- BSiPN4 (R3), (10-10) plane strained biaxially by +1.5%: r2SCAN min. optical phonon freq. at Γ (imag. as negative) 220.8 cm^-1, relative permittivity ε_r (electronic contribution, averaged over directions) 3.577, direction-averaged n(0) 1.891
- Sb4Se3 (R-3m), +2% [1-100] uniaxial strain: LDA mean atomic volume 26.8 Å3/atom
- Ga2GeTe (I-42d), +3% biaxial strain in the (001) plane: PET-OMat-S (machine-learned potential) min. optical phonon freq. at Γ (imag. as negative) 55.04 cm^-1
- MgHgO2 (C2/c): HSE06 calculated VBM–CBM gap 3.44 eV
- SiSe2 (Ibam), at a pressure of 8 GPa: rVV10 (remark: without LO-TO splitting) highest optical phonon frequency at Γ 489 cm^-1; vs experimental value: SiSe2 (bulk chain structure of edge-sharing tetrahedra, Ibam) at ambient pressure: highest zone-centre phonon 515 cm⁻¹ (Raman)
- Y2AsPSe8 (C2): r2SCAN+D3(BJ) harmonic mean of the directional hole effective masses 1.443 m_0, shear modulus (VRH average) 13.93 GPa, Hill Young's modulus E_H 37.09 GPa, ν_VRH 0.331, longitudinal sound velocity v_l (polycrystalline) 3.394 km s⁻¹
- HfTi2Ga (Pmmm): PET-MAD-S 1.6 (machine-learned potential) E_form -0.22 eV/atom
- SrHfO3 (Cmcm), (001) plane strained biaxially by -1%: TPSSh calculated E_g (direct) 4.905 eV; vs experimental value: SrHfO3 (Pnma): band gap 6.1 eV (film, spectroscopic ellipsometry)
- Ra2ZnSeO6 (Fm-3m), fixed Ra2ZnTeO6 cell: PBEsol (remark: doubtful: two programs disagree under PBEsol) min. optical phonon freq. at Γ (imag. as negative) -49.76 cm^-1
- Li3MoO3F3 (R3): r2SCAN static dielectric constant 9.7
- 3R-NbS2, (0001) plane strained biaxially by +0.5%: HSE06+D3(BJ) min. optical phonon freq. at Γ (imag. as negative) 235.5 cm^-1
- MgPtP (P-6m2), fixed MgNiP cell: r2SCAN density of states N(E) averaged over approximately E_F ± 0.2 eV 0.269 states/eV per atom, average Fermi velocity 10.26 10⁵ m/s, orientationally averaged unscreened plasma frequency 7.420 eV, ω_p (basal plane) 8.451 eV, ω_p ∥ c 4.729 eV, direction-averaged ρλ 10.06 10⁻¹⁶ Ω m²
- La2Y2BiSb (Imma): r2SCAN+SOC mean atomic volume 32.0 Å3/atom
- Sn3AsO4F3 (R3): B1WC calculated VBM–CBM gap 4.69 eV
- MgCdS2 (R3m): r2SCAN E_form -1.22 eV/atom
- BeTe (F-43m), +1% biaxial strain in the (111) plane: HSE06 calculated E_g (direct) 4.367 eV; vs experimental value: unstrained BeTe (F-43m): smallest direct gap 4.1 eV (298 K)
- AgZnF3 fluoroperovskite, fixed KZnF3 cell: r2SCAN mean distance to the closest neighbouring atom 2.191 angstrom, average Ag-site bond length (12 nearest neighbors) 2.861 angstrom
- Mg2YSi2 (I4/mmm): PBEsol basal-plane ρ_e-ph at 300 K 23.00 micro-ohm cm, c-axis resistivity due to electron-phonon scattering at 300 K 11.89 micro-ohm cm, electron-phonon coupling constant λ 0.378, average distance an electron travels between collisions at 300 K 8.667 nm
- AuSnSb (F-43m): AM05 (remark: doubtful) density of states N(E) averaged over approximately E_F ± 0.4 eV 0.330 states/eV per atom
- Ti5MoC3N3 (P3m1): PET-MAD-S 1.6 (machine-learned potential) mean atomic volume 9.9 Å3/atom
- W2CoRh (Pmm2): PET-OMat-S (machine-learned potential) (remark: without LO-TO splitting) highest optical phonon frequency at Γ 222 cm^-1
- LaLuV2O8 (I-4m2), fixed LuInV2O8 cell: HSE06 min. optical phonon freq. at Γ (imag. as negative) -119.0 cm^-1
- In2Ga3N3Sb2 (R3m): MACE-MPA-0 (machine-learned potential) C11 100.1 GPa, C12 45.47 GPa, C13 36.57 GPa, C33 82.22 GPa, C44 -2.88 GPa
- Sc2AlGaN4 (C2/m), (001) plane strained biaxially by +1.2%: HSE06 calculated VBM–CBM gap 2.30 eV